DFT results

| Crystal | Space group | Case | lab value | Theory | Result |
|---|---|---|---|---|---|
| NiAs-type CrSb (10-10) surface | - | 3.4 Å film | - | DFT-PBE | work function 4.7 eV |
| CuPt-ordered InGaAs2 | - | neutral In vacancy defect, 28-atom cell, from the pure elements | - | DFT-r2SCAN | formation energy 3.5 eV |
| Ag3SnP7 (010) surface | P21/m | 16.5 Å film | - | HSE06@PBE | theoretical smallest direct gap 0.618 eV |
| ZrTi2 | P-6m2 | Ta replacing Zr, 1 in 12 | - | DFT-PBEsol | substitution energy 0.2 eV |
| CaCd2P2 | P-3m1 | Sb substituting for Ca, 1 in 6 | undoped CaCd2P2 (P-3m1): band gap 1.58 eV (powder, photoluminescence) | DFT-r2SCAN | theoretical widest gap near the Fermi level 1.030 eV; theoretical gap between filled and empty levels 0.000 eV |
| ScVGe4 | F222 | - | - | DFT-PBEsol | formation energy -0.4 eV per atom |
| SbTaO4 | Pc | - | - | DFT-PBEsol | mean electron effective mass 1.39 electron masses |
| WTiN2 | P-3m1 | - | - | DFT-PBE | formation energy -0.9 eV per atom |